PBEsol gives NaAlGe in No. 216 a computed bandgap of 0.23 eV.
HSE06@PBE predicts that ZnAl2ZrN4 in No. 6 (at 9 GPa) has a computed bandgap of 3.94 eV.
RPBE+D3 gives InBAsSb in No. 160 (remark: doubtful: the gap is so narrow that the bands may be crossed or inverted) a computed bandgap of 0.07 eV.
Experiment gives unstrained PbS0.5Se0.5 (alloy, Fm-3m) a band gap of 0.33 eV (300 K). revPBE predicts that Pb2SSe in P4/mmm (+2% uniaxial strain along [001]) has a computed bandgap of 0.25 eV.
PBE0@PBE gives GaAl2P2As in No. 44 (+3% shear strain between [001] and [100]) a computed bandgap of 2.62 eV.
HSE06@PBE predicts that YInN2 in No. 129 (+1.6% uniaxial strain along [110]) has a computed bandgap of 1.68 eV.
vdW-DF-C09 gives ZrTi3O8 in No. 8 (+4.5% shear strain between [001] and [010]) (remark: doubtful: the cells may differ in a second way, such as a distortion that only some of them made, so their differences needn't come from the stated change) a computed bandgap of 2.30 eV.
HSE06@PBE gives SnGeSi14 in No. 111 (-1.6% biaxial strain in the (001) plane) a computed bandgap of 0.75 eV.
As measured, PtSb2 (Pa-3) has a band gap of 0.1 eV (indirect, approximate, optical absorption). PBE gives platinum diantimonide (PtSb2) in No. 164 a computed bandgap of 0.00 eV.
Experiment gives NbN (δ, cubic, Fm-3m) a band gap of 0 eV (a metal, no gap). WC predicts that NbN in I41md has a computed bandgap of 0.29 eV.
LDA predicts that NaLi5P2 in No. 156 (+2% biaxial strain in the (0001) plane) has a computed bandgap of 0.91 eV.
In experiments on WSSe (P3m1), the optical gap is 1.9 eV (film, 1 layer, 0 K, photoluminescence). GW (G0W0 from PBE) gives 2H-WSSe (+1% biaxial strain in the (0001) plane) a computed bandgap of 1.13 eV.
r²SCAN+rVV10 predicts that Cu2InGaO4 in No. 164 (-1.2% biaxial strain in the (0001) plane) has a computed bandgap of 0.62 eV.
LDA (VWN) predicts that SnSi5N8 in No. 166 has a computed bandgap of 2.40 eV.
r²SCAN gives Li8HfO6 in R-3 (+3.6% biaxial strain in the (0001) plane) a computed bandgap of 5.91 eV.
HSE06@PBE gives InGa3Al2N6 in No. 156 (+1.2% biaxial strain in the (0001) plane) a computed bandgap of 2.00 eV.
HSE06@PBE predicts that GeSn2N4 in P21/m has a computed bandgap of 1.82 eV.
As measured, CaSe (Fm-3m) has a band gap of 3.85 eV (NaCl structure, 2 K, indirect, X-Gamma). GW (G0W0 from PBE) gives rock-salt calcium monoselenide in No. 225 a computed bandgap of 3.66 eV.
TPSS gives InGa2Sb3 in No. 156 a computed bandgap of 0.00 eV.
r²SCAN+rVV10 gives AgCuAl2 in No. 187 (+2% biaxial strain in the (10-10) plane) a computed bandgap of 0.00 eV.
PBE gives Y2PdCdSn4 in No. 123 a computed bandgap of 0.00 eV.
revPBE+D3(BJ) predicts that HgZnSTe in R3m (at 8 GPa) (remark: doubtful: so small a gap may close between the k-points) has a computed bandgap of 0.04 eV.
PBE0@PBE predicts that a nanosheet of lead(II) selenite (PbSeO3) (+3% biaxial strain in its plane) has a computed bandgap of 5.53 eV.
LDA gives Ni4SiGeO8 in F-43m a computed bandgap of 0.27 eV.
rev-vdW-DF2 predicts that W2Mo2Se3Te5 in No. 156 (-1.6% biaxial strain in the (0001) plane) has a computed bandgap of 0.43 eV.
PBEsol gives Pd3TeO6 in No. 146 (on the lattice of Co3TeO6) a computed bandgap of 0.00 eV.
GW (G0W0 from PBE) gives YAl3N4 in No. 221 a computed bandgap of 2.60 eV.
As measured, Co2Si (Pnma) at ambient pressure has a band gap of 0 eV (metallic, no gap). rev-vdW-DF2 predicts that Co2Si in P63/mmc (at 16 GPa) has a computed bandgap of 0.00 eV.
HSE03 gives a nanosheet of InBCO a computed bandgap of 1.78 eV.
Experiment gives AgInS2 (I-42d) a band gap of 1.9 eV (chalcopyrite, direct, at unspecified low temperature, electroreflectance). HSE06@PBE gives chalcopyrite silver indium disulfide in No. 122 a computed bandgap of 1.43 eV.
r²SCAN gives SnGe3Te4 in Cm a computed bandgap of 0.26 eV.
r²SCAN gives Co4HfZrSi4 in No. 65 (+3% uniaxial strain along [010]) a computed bandgap of 0.00 eV.